First-principles data

Q: What does CHGNet 0.3.0 (machine-learned potential) give for the (110) surface plane of La-Pt compound LaPt (space group Fm-3m) (film 12.6 angstroms in thickness)?
A: The surface energy γ is 0.69 J/m2.

Task: estimate the WC result for Se substituting for P (site 1 of 4) in Ga5AlP6 (space group Pmm2) (1 in 12).
Answer: substitutional energy 0.63 eV

Task: estimate the r²SCAN+SOC result for Pb substituting for Al (4-fold site) in CaAgAl6 (space group P4/mmm) (1 in 24) (remark: doubtful: it includes the strain energy of another functional's geometry).
Answer: substitutional energy 0.98 eV

Q: What does r²SCAN+SOC give for the (110) surface plane of Ta-Mo compound Ta2Mo (space group I4/mmm) (film 9.1 angstroms in thickness) (remark: doubtful: it includes the strain energy of another functional's geometry)?
A: The surface energy γ is 2.72 J/m2.

Q: What does DFT (r2SCAN) give for a neutral Ir self-interstitial (Ir_i) in ordered LaIr2Ge0.5Si1.5 (space group P-4m2) (vs. pure elements, 30 atoms/cell)?
A: The defect formation enthalpy ΔH_f is 2.34 eV.

Q: What does DFT (r2SCAN) give for the (100) surface plane of lead tin sulfide Pb2SnS3 (space group Immm) (film 4.1 angstroms in thickness)?
A: The avg. NN distance r_NN is 2.654 Å, the film thickness measured between the outermost atomic centers is 2.124 Å and the shortest interatomic distance d_min is 2.606 Å.

Q: What does AM05 give for Fe at a substitutional site (FeSb) in A7 antimony (substitution level 1/32) (remark: doubtful: it includes the strain energy of another functional's geometry)?
A: The substitutional energy is 1.80 eV.

Task: estimate the EAM (force field) result for hcp gold (space group P6_3/mmc).
Answer: atomic volume 16.8 Å^3/atom
Experiment gives it a volume of 17.77 Å³/atom (diffraction).

Q: What does DFT (r2SCAN) give for the (100) surface of Mg2YAu2 (space group I4/mmm) (4.0 Å film)?
A: The avg. NN distance r_NN is 2.734 Å, the film thickness measured between the outermost atomic centers is 2.304 Å and the shortest interatomic distance d_min is 2.699 Å.

Task: estimate the DFT (r2SCAN) result for a neutral missing O atom (VO) (next to 1 Mn and 2 Ti) in titanium manganese oxide TiMnO4 (space group P2_1/c) (calculated in a cell of 36 atoms) (remark: doubtful: the moment doesn't fit the electron count, so bands are partly filled on this k-mesh).
Answer: M_tot per cell 0.667 Bohr magnetons and largest local spin magnetic moment μ_spin 3.184 Bohr magnetons

Q: What does AM05 give for a neutral Hf-on-Rh antisite (HfRh) in Hf-Rh-In compound Hf3Rh2In3 (space group P31m) (vs. pure elements, 48 atoms/cell) (remark: doubtful: it includes the strain energy of another functional's geometry)?
A: The defect formation enthalpy ΔH_f is 3.19 eV.

Q: What does DFT-LDA give for a Rh atom occupying a Pt lattice site (RhPt) in Pt-Ni-Cu-Al compound PtNi3CuAl3 (space group P4mm) (substitution level 1/4)?
A: The N(E) within ~0.4 eV of E_F is 0.428 states/eV per atom.